Simulation summary

- CrMoN₂ (space group No. 164), biaxially strained by +2% in the (0001) plane: MACE-MPA-0 (machine-learned potential) V/N 9.5 A^3/atom
- TiTaNb₂Ru₄ (space group No. 38), pressure: 6 GPa: MACE-MPA-0 (machine-learned potential) V/N 15.4 A^3/atom
- LiPdIn2 (space group Fm-3m): WC V/N 17.7 A^3/atom
- PbSiP₂ (space group No. 160): r2SCAN+rVV10 computed band gap E_g 0.32 eV
- InGa3P4 (space group Pm): SevenNet-0 (machine-learned potential) V/N 22.1 A^3/atom
- bismuth oxyselenide (space group No. 139): PBEsol V/N 18.2 A^3/atom; vs experiment: volume = 18.49 Å³/atom (diffraction)
- W4S7Te (space group Cm), +1.6% uniaxial strain along [100]: vdW-DF2 directionally averaged hole effective mass (harmonic mean) 0.714 m_0
- VNb₂TaO₈ (space group No. 10), -1.5% biaxial strain parallel to (100), zero out-of-plane strain: PBE (remark: doubtful) magnetic moment 0.20 μB/atom
- ZrSi₃O₈ (space group No. 21): PBEsol V/N 10.0 A^3/atom
- Ga₂Ta₃ (space group No. 127), at the lattice parameters of Be₂Ta₃: LDA density of states within about 0.2 eV of the Fermi energy 0.284 states/eV per atom
- ordered Sc₀.₅Ga₀.₃₇₅Al₀.₁₂₅N (space group No. 6): PBE effective mass of electrons 0.35 m_0
- AlGa₅P₆ (space group No. 8), biaxially strained by +1% in the (100) plane: PBE E_strain 2.164 meV/atom, mean in-plane normal stress in the tension-positive convention 1.757 GPa
- In₄B₃P₇ (space group No. 8), at the lattice parameters of Ga₄B₃P₇: HSE06 computed smallest valence-to-conduction band gap at the same k-point 0.211 eV
- ordered AlAs₀.₇₅Sb₀.₂₅ (space group No. 160): PBE directionally averaged hole effective mass (harmonic mean) 0.261 m_0
- Ga₃AlNSb₃ (space group No. 156): PBE V/N 25.5 A^3/atom
- rocksalt titanium nitride, biaxially strained by +0.75% in the (001) plane: revTPSS density of states within about 0.2 eV of the Fermi energy 0.420 states/eV per atom, Fermi-surface average of v_F 7.110 10⁵ m/s, E_strain 1.572 meV/atom, mean in-plane normal stress in the tension-positive convention 4.931 GPa
- WCrP2Cl2 (space group P-6m2): rev-vdW-DF2 V/N 16.3 A^3/atom
- ordered Ta₁.₅Nb₀.₅O₅ (space group No. 25), biaxially strained by -1% in the (100) plane: PBE first-shell Nb bond distance (max.) 2.079 Å, strain perpendicular to the (100) plane 0.183 %
- 1T-chromium ditelluride, at the lattice parameters of RhTe₂: LDA magnetic moment 0.85 μB/atom; vs experiment: unstrained CrTe2 (P-3m1): saturation moment per atom = 0.5667 μB
- sodium tetrachlorobismuthate, 2D sheet, +2% equibiaxial in-plane strain: LAK electron affinity χ 4.56 eV
- BaHgO₂ (space group No. 166), under uniaxial strain of +0.8% in the [1-100] direction: PBE lattice parameter along the a axis 4.228 Å, lattice parameter c 19.59 Å, ρ 6.112 g/cm3, mean NN distance 2.184 Å, distance from mercury to the closest atom in its first coordination shell 1.998 Å, first-shell Hg bond distance (max.) 1.998 Å; vs experiment: unstrained BaHgO2 (R-3m): a = 4.099, c = 19.355 Å (powder, diffraction)
- HfVO₄ (space group No. 113), biaxially strained by -2% in the (001) plane: PBEsol lattice parameter along the a axis 4.590 Å, lattice parameter c 6.181 Å, ρ 7.485 g/cm3, mean NN distance 1.933 Å, distance from hafnium to the closest atom in its first coordination shell 2.020 Å, first-shell Hf bond distance (max.) 2.107 Å
- B2NP (space group R3m), -1% biaxial strain in the (0001) plane: LDA (remark: without LO-TO splitting) maximum zone-center phonon frequency (no LO-TO splitting) 1028 cm-1
- BaSnO₂ (space group No. 160): r2SCAN effective mass of electrons 1.08 m_0